DFT results

Crystal & Space group & System & expt. & Method & Remark & Result \\
\hline
ZrMoSi & #62 & - & - & DFT (LDA) & - & mean atomic volume 16.2 Å³ per atom \\
ZnGa2O4 spinel & - & - & - & G0W0@r2SCAN, before the exciton & - & calculated G₀W₀ quasiparticle gap (excitonic effects neglected) 4.98 eV \\
ScSeI & #59 & - & - & rev-vdW-DF2 & - & magnetic moment per atom 0.00 μB/atom \\
YGa2 & #191 & - & - & DFT (PBEsol) & - & rigidity modulus 60 GPa; modulus of elasticity in tension 144 GPa \\
BiZnO3 & #146 & - & - & DFT (r2SCAN) & - & rigidity modulus 34 GPa; modulus of elasticity in tension 95 GPa \\
HfTi2O6(210) surface & #60 & - & - & DFT (r2SCAN) & - & specific surface energy 1.30 J/m^2 \\
Al15RhTi8O40 & Cm & - & - & DFT (r2SCAN) & - & calculated band gap 2.10 eV \\
Ag16Mg8Ge7O28(CO4) & #82 & - & - & DFT (r2SCAN) & - & ΔHf -1.45 eV per atom \\
β-USi2 & - & - & - & DFT (PBEsol) & - & highest magnetic moment on any atom 1.48 Bohr magnetons; μ_0M_s 0.00 T; unsigned degree of spin polarisation at EF 0.00 %; energetic preference for ferromagnetism over the lowest-lying alternative ordering -12 meV per magnetic atom \\
Y2Ni2In(211) surface & #127 & NSP calculation & - & DFT (r2SCAN) & - & work function 3.52 eV \\
Sn2Te2Se & #166 & - & - & DFT (LDA) & - & mean atomic volume 27.9 Å³ per atom \\
NaIn3As2Se2 & #115 & - & - & r2SCAN+rVV10 & - & ΔHf -0.65 eV per atom \\
Y3ReC3 & Cmcm & (001) surface & - & r2SCAN+rVV10 & - & work function 3.45 eV \\
MnHf7O16 & #1 & - & - & r2SCAN0 & - & ΔHf -3.57 eV per atom \\
BiScTe3 & R3m & - & - & HSE06+D3 & - & mean atomic volume 29.9 Å³ per atom \\
Sc2AsTe & #166 & - & - & DFT (r2SCAN) & - & ΔHf -1.51 eV per atom \\
Sb4(BO4)(PO4)3 & #8 & - & - & hybrid DFT (HSE06) & - & calculated minimum direct band gap 1.45 eV \\
ordered Ge0.75Si0.25 & #115 & interstitial Mg atom & - & a hydrogen-like model (on r2SCAN's band mass) & a hydrogen-like estimate & donor ionisation energy (EC − ED) 0.01 eV; min(ET − EV, EC − ET) for the deepest defect level 0.03 eV \\
Ta5Rh & #12 & - & - & DFT (r2SCAN) & - & mean atomic volume 17.2 Å³ per atom \\
inverse spinel MgGa2O4(110) surface & #74 & - & - & RPBE & - & E_ads(H) from RPBE -1.16 eV \\
In5SnSb3Te & #1 & - & - & DFT (r2SCAN) & - & volumetric mass density 5.51 g/cc; formation energy ΔEcp relative to the most competing phases 5 meV atom⁻¹; cohesive energy 2.76 eV per atom; electronic density of states at the Fermi level N(EF) 0.00 per eV per atom \\
BiGaO3 & Pnma & - & - & r2SCAN+U+rVV10 & - & mean atomic volume 11.6 Å³ per atom \\
alpha-Zn2V2O7 & C2/c & (11-1) surface & - & DFT (r2SCAN) & - & r2SCAN molecular adsorption energy of H2 -0.09 eV \\
BaZn2V2O8 & #147 & neutral vacant O site & - & r2SCAN+U & - & change in net magnetic moment per vacancy 0.00 Bohr magnetons \\
KAu3In4 & #62 & neutral vacant K site & - & DFT (r2SCAN) & - & change in net magnetic moment per vacancy 0.00 Bohr magnetons \\
Li2Y2Zn15 & #166 & - & - & DFT (r2SCAN) & - & ΔHf -0.30 eV per atom \\
Mn2SnCl6 & #162 & - & - & r2SCAN+U+rVV10 & - & elongation of the equilibrium crystal habit 1; Wulff shape flatness 1.148; area-averaged γ of the equilibrium crystal shape (ECS) 0.29 J/m^2; nanoparticle formation energy (size 5 nm) -1.393 eV per atom; sphericity Ψ of the equilibrium particle shape 0.95 \\
Li2MgSiO4 & #7 & - & Li2MgSiO4 (P21/c): volume = 10.51 Å³/atom (diffraction) & r2SCAN+rVV10 & - & mean atomic volume 10.1 Å³ per atom \\
Pd6Ag5Ga & #71 & - & - & DFT (r2SCAN) & - & incompressibility 138 GPa \\
CaMgAl3 & #119 & - & - & DFT (r2SCAN) & - & ΔHf -0.20 eV per atom \\
TiV3 & P4/nmm & (001) surface & - & RPBE & - & E_ads(O) from RPBE -3.04 eV; energy of adsorption of CO (GGA-RPBE) -3.17 eV; RPBE adsorption energy difference ΔE_O − ΔE_CO 0.13 eV \\
Ca2CuGe2 & #12 & - & - & r2SCAN+rVV10 & - & incompressibility 64 GPa \\